According to r2SCAN, LiSn₃ (Pm-3m) has a volume of 24.6 Å³ per atom. At the Boltzmann equation in PET-MAD, on a structure that the potential relaxed and DFT didn't level, NaScO₂ (R-3m) (temperature: 300, grain: 20) shows a mean lattice thermal conductivity at 300 K by the Boltzmann equation in a learned potential of 11.61 W/(m K), a lattice thermal conductivity in its best direction at 300 K by the Boltzmann equation in a learned potential of 14.60 W/(m K), a lattice thermal conductivity in its worst direction at 300 K by the Boltzmann equation in a learned potential of 5.63 W/(m K), a ratio of the best direction's lattice thermal conductivity to the worst's at 300 K by the Boltzmann equation in a learned potential of 2.59, a mean lattice thermal conductivity with one isotope of each element at 300 K by the Boltzmann equation in a learned potential of 11.62 W/(m K) and a mean width of the phonons, as a share of their frequency, at 300 K by the Boltzmann equation in a learned potential of 1.8 %. According to r2SCAN with independent particles and HSE06's gap, at 589 nm, Sn₂WO₅ (C2/m) has a birefringence at 589 nm, if that lies below the direct gap of 0.156 and a refractive index at 589 nm, if that lies below the direct gap of 2.26. At the r2SCAN level, Cs₂LiIrI₆ (Fm-3m) shows a density of 5.32 g/cm³, an energy above competing phases of 76 meV/atom and a cohesive energy of 2.77 eV/atom. At the r2SCAN with independent particles and optB86b-vdW's gap, where absorption reaches 1 per μm level, GeTe (Pmn21) (remark: by direct transitions alone, 0.19 eV above the indirect gap) shows a photon energy at which absorption reaches 1 per μm of 0.69 eV. According to G0W0 with spin-orbit coupling, CsTl7(TeO3)4 (P1) has a computed band gap of 3.88 eV. According to r2SCAN+rVV10, HgGa₂Se₂ (P-6m2) has a computed Kane energy of the transition across the least direct gap of 3.94 eV. At the r2SCAN+rVV10 level, Cu₂ZnI₂Cl₄ (P2) shows a volume of 31.4 Å³ per atom. At the r2SCAN level, La2Mg (P-3m1) shows a volume of 32.0 Å³ per atom. At the r2SCAN level, YIn₂ (P6/mmm) shows a volume of 25.2 Å³ per atom. At the r2SCAN+rVV10 level, ReIn₃P₂ (P-6m2) shows a density of 7.85 g/cm³, an energy above competing phases of 80 meV/atom, a cohesive energy of 4.02 eV/atom and a states at Fermi level of 0.30 per eV per atom. At the HSE06 level, K₂Al₂As₂O₇ (P6₃mc) shows a computed band gap of 5.83 eV. At the r2SCAN+rVV10 level, PbBrCl (Pnma) shows a lowest optical vibration of 26 cm⁻¹, a highest vibration at Γ, with the longitudinal shift of 210 cm⁻¹, a total width of the hyperbolic ranges of 126 cm⁻¹ and a lowest polar vibration of 36 cm⁻¹. According to r2SCAN+rVV10, Ba₂P (R-3m) has a least plasma energy over polarisations of 0.93 eV, a share of sunlight that a flat surface absorbs of 75 %, a plasmonic quality −ε1/ε2 at 633 nm of 0.00 and a reflectance at 633 nm of 24 %. According to a calculation of effective masses (r2SCAN on HSE06+D3's structure, without spin-orbit coupling), GaSeBr (P3m1) has a hole mass in the lightest direction of 1.75 mₑ, a hole mass in the heaviest direction of 4.07 mₑ, a holes' distance to the next band at their edge of 0.00 eV, an electrons' least distance to the next band, among the states near their edge of 3.40 eV and a holes' least distance to the next band, among the states near their edge of 0.00 eV. At the PBE level, SrAuSb (P-6m2) shows a lowest plasma frequency of any direction of 1.66 eV, a highest plasma frequency of any direction of 2.31 eV, a root-mean-square Fermi velocity of 4.45 10⁵ m/s, a resistivity times mean free path of 56.5 10⁻¹⁶ Ω m², a resistivity times mean free path, along the best axis of 53.6 10⁻¹⁶ Ω m² and a resistivity times mean free path, along the worst axis of 63.3 10⁻¹⁶ Ω m². According to r2SCAN, GaAlSe3 (Cmc21) has a net magnetic moment of 0.00 μB per atom. According to r2SCAN, LuPdAs (P-62m) has a plasmonic quality −ε1/ε2 at 633 nm of 0.00, a reflectance at 633 nm of 48 % and a transmittance of daylight through a film 10 nm thick of 28 %. According to r2SCAN+rVV10, NaBeF3 (R-3c) has a static dielectric constant of 5.2. At the HSE06 level, Li₃AgSe₂ (Ibam) shows a computed band gap of 3.16 eV. According to HSE06, ScCN₂H(CN₂) (Cm) has a computed band gap of 3.88 eV. According to HSE06, TeS₇ (Cm) has a computed band gap of 2.95 eV. According to r2SCAN, CaZn (Cmcm) has a formation energy of -0.25 eV per atom. According to r2SCAN, CaLuNi₂Ge₄ (Amm2) has a density of 7.38 g/cm³, an energy above competing phases of 12 meV/atom, a cohesive energy of 4.51 eV/atom and a states at Fermi level of 0.32 per eV per atom. Measurements on BaV2O6 (C222) find a formation enthalpy of -2282 kJ/mol, or -2.6279 eV/atom (298 K). At the r2SCAN+rVV10 level, BaV2O6 (C2/m) shows a formation energy of -2.82 eV per atom. According to r2SCAN+rVV10, Rb₂K₂I (P4/mmm) has a volume of 67.8 Å³ per atom. When MoSe2 (P63/mmc) is measured, the hole mass is 0.6 m_e (monolayer, 80 K, micro-ARPES). According to r2SCAN+D4, 2H-MoSe₂ (P6₃/mmc) has a holes' least distance to the next band, among the states near their edge of 0.29 eV, a hole mass in the lightest direction of 0.78 mₑ, a hole mass in the heaviest direction of 1.21 mₑ, a holes' distance to the next band at their edge of 0.96 eV and a mean mass of the heavier carrier of 0.89 mₑ. According to r2SCAN, LaCo₂B₂ (I4/mmm) has a phonon-limited resistivity at 300 K along the best direction in r2SCAN of 19.00 μΩ cm, a ratio of the highest to the lowest resistivity by direction in r2SCAN of 1.39, a phonon-limited resistivity at 77 K by Ziman's formula in r2SCAN of 2.92 μΩ cm, a rise of the phonon-limited resistivity with temperature at 300 K of 0.42 % per K, a Drude lifetime of the electrons at 300 K in r2SCAN of 14.4 fs and a plasma energy in r2SCAN of 3.82 eV. According to r2SCAN+rVV10, SnAs2Se4 (R-3m) has a volume of 24.0 Å³ per atom. At the r2SCAN level, Sr₃Mg₃CuTl₂ (P-62m) shows a largest atomic moment of 0.04 μB, a magnetisation of 0.04 T and a size of the spin polarisation at Fermi level of 12 %. According to RPBE, FeNi₂P₂ (P-4m2) (compare: mixture) has a band gap in RPBE of 0.00 eV. According to r2SCAN, SbSeI (Pnma) has a hole mass in the heaviest direction of 1.37 mₑ, a holes' distance to the next band at their edge of 0.09 eV, an electrons' least distance to the next band, among the states near their edge of 0.00 eV, a holes' least distance to the next band, among the states near their edge of 0.00 eV and a mean mass of the heavier carrier in r2SCAN of 1.06 mₑ.